PBEsol gives Fr2PdPtH4 (#38) a bulk modulus of 21 GPa.
HSE06 predicts that SrPtCu (#187) (lattice fixed to that of SrPtZn) has a near-Fermi-level density of states (DOS, window half-width ≈ 0.2 eV) of 0.277 states/eV per atom and a ⟨vF⟩ of 9.053 10⁵ m/s.
PET-OMat-S (machine-learned potential) predicts that MgAuZn (Imma) has a lowest optical phonon frequency at Γ (imaginary shown as negative) of 21.49 cm^-1.
PBEsol+SOC gives VNb3 (#225) a near-Fermi-level density of states (DOS, window half-width ≈ 0.2 eV) of 1.545 states/eV per atom and a ⟨vF⟩ of 4.492 10⁵ m/s.
PET-OMat-S (machine-learned potential) gives CrMn2Pt (P4/mmm) a cell volume per atom of 13.6 A^3/atom.
PET-MAD-S 1.6 (machine-learned potential) predicts that Hg2Zn2Se3Te (#8) (-2.4% (001) biaxial strain) (remark: without LO-TO splitting) has an ω_max(Γ) of 220 cm^-1.
optB86b-vdW gives NiCu2Pt (#123) a cell volume per atom of 12.4 A^3/atom.
r2SCAN gives SnTe (P42/mmc) (on the lattice of PtTe) a ⟨vF⟩ of 7.621 10⁵ m/s, an intraband plasma frequency ωp (isotropic average) of 5.578 eV, a Drude ħω_p (ab-plane component) of 5.381 eV, a c-axis unscreened plasma energy of 5.952 eV, a product of resistivity and electron mean free path, averaged over directions of 13.82 10⁻¹⁶ Ω m² and a basal-plane ρλ of 14.88 10⁻¹⁶ Ω m².
LDA gives Zr3AlC (#221) a near-Fermi-level density of states (DOS, window half-width ≈ 0.2 eV) of 0.443 states/eV per atom, an arithmetic mean of the Voigt and Reuss shear moduli of 87.38 GPa, an E_VRH of 219.7 GPa, a stiffness matrix element C11 of 310.9 GPa, a stiffness matrix element C12 of 70.84 GPa and a stiffness matrix element C44 of 70.51 GPa.
HSE06+D3(BJ) gives SbNS2F6 (#12) (at p = 1 GPa) (remark: without LO-TO splitting) an ω_max(Γ) of 1581 cm^-1.
HSE06 gives FeCo2Ga4 (#139) a calculated E_gap of 0.00 eV.
PBEsol gives Nb4Ru2Mo3 (#164) a cell volume per atom of 15.8 A^3/atom.
HSE06 gives FeSi-type OsSi (P213) a calculated E_gap of 1.17 eV. In experiments on it, the band gap is 0.34 eV (cubic FeSi type, 300 K).
PBEsol gives PdSeO4 (C2/c) (+3.6% uniaxial strain along [100]) a static dielectric constant of 6.4.
r2SCAN predicts that KMgBN2 (#119) (remark: doubtful) has a hole conductivity effective mass (directional harmonic mean) of 3.089 m_e.
MACE-MPA-0 (machine-learned potential) predicts that SrSnO2 (#59) (remark: without LO-TO splitting) has an ω_max(Γ) of 637 cm^-1.
PBEsol predicts that SrBaO4 (#12) (remark: without LO-TO splitting) has an ω_max(Γ) of 921 cm^-1.
BLYP gives SrIr3B2 (#191) a near-Fermi-level density of states (DOS, window half-width ≈ 0.2 eV) of 0.169 states/eV per atom.
HSE06 gives Li2MgPbSe4 (I-4) a ρ of 4.400 g/cm³, a mean nearest-neighbor separation of 2.562 Å, an a-axis lattice constant of 6.006 Å, a c-axis lattice parameter of 11.74 Å and a mean Pb-site bond distance (CN = 4) of 2.629 Å.
MACE-MPA-0 (machine-learned potential) gives In4HfO8 (#12) a cell volume per atom of 15.2 A^3/atom.
SCAN+rVV10 gives CaMg2NP (#123) a hole conductivity effective mass (directional harmonic mean) of 0.191 m_e.
PET-OMAD-S (machine-learned potential) gives CaZnGa2Al (#119) (+1.5% (001) biaxial strain) a cell volume per atom of 19.2 A^3/atom.
LDA predicts that AgCl (#186) (remark: without LO-TO splitting) has an ω_max(Γ) of 224 cm^-1. Measurements on AgCl (Fm-3m) find a highest zone-centre phonon of 105 cm⁻¹ (290 K, far-infrared reflection).
rVV10 gives PoCl (#12) (+2.25% (001) biaxial strain) (remark: without LO-TO splitting) an ω_max(Γ) of 204 cm^-1.